{"compound": "ordered Bi2Se1.5Te1.5", "space_group": "R3m, no. 160", "system": "+2.4% strain applied along the [11-20] axis", "method": "HSE06+D3", "calculated bandgap energy [eV]": 0.57}
{"compound": "Ba2FeTaO6 (barium iron tantalate)", "space_group": "P4/mmm, no. 123", "system": "67% unlike-species pairs, P4/mmm ordering", "method": "HSE", "remark": "not the ground state", "calculated bandgap energy [eV]": 2.07}
{"compound": "orthorhombic caesium lead bromide", "space_group": "Pnma, no. 62", "system": "-0.8% strain applied along the [010] axis", "method": "GGA-PBEsol", "calculated bandgap energy [eV]": 2.79}
{"compound": "Ba4Rh2AgAuN2", "space_group": "P4/mmm", "system": "P4/mmm order with 100% unlike pairs", "method": "HSE", "calculated bandgap energy [eV]": 0.00}
{"compound": "AgCo2Ni", "space_group": "P2_1/m, no. 11", "method": "PBEsol+DMFT", "calculated bandgap energy [eV]": 0.00}
{"compound": "Cu3K2P2Rb", "space_group": "R-3m, no. 166", "method": "r²SCAN", "calculated bandgap energy [eV]": 1.45}
{"compound": "Al3Hf3NiPt2", "space_group": "P-62m, no. 189", "system": "[0001] axis strained by +2.4%, remaining dimensions unchanged", "method": "HSE", "calculated bandgap energy [eV]": 0.00}
{"compound": "LuCo3CuC", "space_group": "P6/mmm", "system": "+1.6% uniaxial strain along [0001]", "method": "GGA-PBEsol", "calculated bandgap energy [eV]": 0.00}
{"compound": "LiNaS2Zn", "space_group": "P3m1, no. 156", "system": "with the lattice vectors of NaLiZnSe2", "method": "HSE", "calculated bandgap energy [eV]": 2.62, "measured": "unstrained LiNaS2Zn (alloy, P-3m1): band gap 3.41 eV (UV-Vis transmission)"}
{"compound": "ScSi2", "space_group": "Fm-3m", "method": "HSE", "calculated bandgap energy [eV]": 0.00}
{"compound": "Zr2WHf2C5", "space_group": "R-3m", "system": "on the lattice of Zr2WTi2C5", "method": "GGA-PBEsol", "calculated bandgap energy [eV]": 0.00}
{"compound": "Pb3SeTe2", "space_group": "I4/mmm, no. 139", "method": "MGGAC", "calculated bandgap energy [eV]": 0.92}